First-principles data

formula; symmetry; measured; functional; result
Ni2ZnGe3; Pn-3m; -; r²SCAN; energy of formation -0.17 eV per atom
CsSc10Te12; P2/m, No. 10; -; r2SCAN+rVV10; volume 29.7 Å³ per atom
moganite (silica); -; SiO2 (rutile type, P42/mnm): bulk modulus 306 GPa (single crystal, Brillouin scattering); r2SCAN+rVV10; bulk modulus 33 GPa
KBa6GdZr2Ti6O24; Cm, No. 8; -; HSE06; computed band gap 3.93 eV